Within B1WC, C2HgN2Se2 (C2/m, No. 12) (at 2 GPa) is found to have a computed minimum direct band gap of 2.996 eV.
Cd3STe2 (Imm2, No. 44) (on the lattice of Hg3STe2) was studied in r2SCAN0, where its computed minimum direct band gap equals 2.328 eV.
PtZn2O4 (Cmmm, No. 65) was studied in DFT-PBEsol, where its computed minimum direct band gap equals 1.112 eV.
magnesium metavanadate (C2/m, No. 12) was studied in DFT-HSE06, where its computed minimum direct band gap equals 4.290 eV and its median optical transition energy equals 7.589 eV.
Within rSCAN, ZrS2 (R-3m) is found to have a computed minimum direct band gap of 1.813 eV.
IrIn3O6 (R-3, No. 148) was studied in LAK, where its computed minimum direct band gap equals 0.671 eV.
Zr5SSe9 (P3m1) (-3% biaxial strain in the (0001) plane) was studied in HSEsol, where its computed minimum direct band gap equals 1.512 eV.
SnTiF6 (Fm-3m) was studied in B3LYP, where its computed minimum direct band gap equals 4.079 eV and its median optical transition energy equals 7.804 eV.
benzene I (C6H6) (+2.25% biaxial strain in the (010) plane) was studied in MN12-SX, where its computed minimum direct band gap equals 5.333 eV. As measured, unstrained C6H6 (Pbca) has a band gap of 8.0 eV (upper end of the quoted range of measured gaps).
Within PBEsol+D3(BJ), ordered Ga0.2Al0.8N (I-4, No. 82) is found to have a computed minimum direct band gap of 3.596 eV.
Sb2Ga2S5Se (C2, No. 5) was studied in B1WC, where its computed minimum direct band gap equals 2.304 eV.
Within GFN1-xTB (tight binding), ordered Si0.5Ge0.5 (P-6m2, No. 187) (+0.75% biaxial strain in the (10-10) plane) (remark: doubtful: the gap is so narrow that the bands may be crossed or inverted) is found to have a computed minimum direct band gap of 0.996 eV.
monosilane (I-43m, No. 217) was studied in optPBE-vdW, where its computed minimum direct band gap equals 7.036 eV.
Within DFT-HSE06, C14H14I6Sn (Cc, No. 9) (at 3 GPa) is found to have a computed minimum direct band gap of 1.273 eV and a hole effective mass mh* harmonically averaged over directions of 0.794 m_e.
HP1-SiS2 (P21/c) (-3.6% uniaxial strain along [001]) was studied in r2SCAN+D3(BJ), where its computed minimum direct band gap equals 3.664 eV.
Within HISS, a sheet of LaI3 is found to have a computed minimum direct band gap of 3.310 eV.
Within WC, CdZn6Te7 (R3m) is found to have a computed minimum direct band gap of 0.936 eV.
C3H12AlN (R3m) was studied in CAM-B3LYP, where its computed minimum direct band gap equals 9.984 eV.
Al4Ga2P5As (Cm, No. 8) (+1% biaxial strain in the (001) plane) was studied in DFT-PBEsol, where its computed minimum direct band gap equals 1.567 eV.
Within DD-PBE0, NbTaZnSr3O9 (P3m1, No. 156) is found to have a computed minimum direct band gap of 5.295 eV.
Ga3AlTe3Se (Cm, No. 8) was studied in HSE06+D3, where its computed minimum direct band gap equals 1.509 eV.
Within MN12-SX, CdNiF6 (R-3, No. 148) (-1% uniaxial strain along [0001]) is found to have a computed minimum direct band gap of 4.366 eV.
YLa7O12 (Pm, No. 6) was studied in PBE0-1/3, where its computed minimum direct band gap equals 5.522 eV and its median optical transition energy equals 11.35 eV.
Within DSH, Ga2SeS (Cm) (-1% uniaxial strain along [100]) (remark: doubtful: the step to a band edge, which was taken from another method's bands, may not hold here) is found to have a computed minimum direct band gap of 3.039 eV.